mBEEF gives Os2B3 in P6_3/mmc a formation energy of -0.16 eV per atom.
HSE06 gives W3VSi2C6 in P3m1 a formation energy of 0.36 eV per atom.
r2SCAN-L gives Ti2PtAl3 in P3m1 a formation energy of -0.33 eV per atom.
PBEsol predicts that BaSr3Cu2O4Se2 in I4mm has a formation energy of -1.87 eV per atom.
PET-OMat-S (machine-learned potential) gives CuAu-ordered CuInS2 a formation energy of -0.50 eV per atom. In the lab, CuInS2 (I-42d) shows a formation enthalpy of -221.7 kJ/mol.
HSE06 predicts that ScZrAl in I4mm has a formation energy of -0.35 eV per atom.
PBEsol gives Hg8S3SeTe4 in P3m1 a formation energy of -0.13 eV per atom.
r2SCAN predicts that La2MnZnN in P4/mmm has a formation energy of -0.75 eV per atom.
AM05 gives Ag2CdGeSeTe3 in Cm (remark: doubtful: it includes the strain energy of another functional's geometry) a formation energy of -0.16 eV per atom.
PBEsol gives LiYPdSi in F-43m a formation energy of -0.74 eV per atom.
RPA@r2SCAN predicts that Mo2Si in I4/mcm has a formation energy of -0.28 eV per atom.
HSE06 predicts that ZrV5 in Cmmm (remark: doubtful: it relaxed to a cell whose proportions differ from the given one's by over 8%) has a formation energy of 0.17 eV per atom.
PET-OMat-S (machine-learned potential) predicts that Sr2Zn3NiSi4N2 in C222 has a formation energy of -0.49 eV per atom.
PBEsol gives rhombohedral KNbO3 a formation energy of -2.60 eV per atom. Experiment gives KNbO3 (orthorhombic perovskite, Amm2) a formation enthalpy of -1336 kJ/mol (powder, 298 K, oxide melt solution calorimetry with thermochemical cycle).
rVV10 predicts that Sc2TiN3 in I4/mmm (remark: doubtful: it includes the strain energy of another functional's geometry) has a formation energy of -1.94 eV per atom.
revTPSS predicts that Sc2Zr2Cu in I4/mmm (remark: doubtful: it includes the strain energy of another functional's geometry) has a formation energy of -0.07 eV per atom.
PBEsol gives MgScPtCu in F-43m a formation energy of -0.66 eV per atom.
LAK predicts that Hf4CB3 in P4/mmm has a formation energy of -0.56 eV per atom.
LDA predicts that Ti4C2GeCd in P-6m2 (remark: doubtful: it includes the strain energy of another functional's geometry) has a formation energy of -0.76 eV per atom.
PBEsol+D3(BJ) predicts that Ca2MgS3 in P-3m1 has a formation energy of -2.22 eV per atom.
PBEsol gives BaAgSbSe3 in P2_1/m a formation energy of -0.83 eV per atom.
PET-OMat-S (machine-learned potential) predicts that ZrTi5W2Zn4 in I4/mmm has a formation energy of -0.17 eV per atom.
PBEsol predicts that V2Ni in Fmmm has a formation energy of -0.15 eV per atom.
r2SCAN+rVV10 predicts that Mg3VRh4 in P4/mmm has a formation energy of -0.53 eV per atom.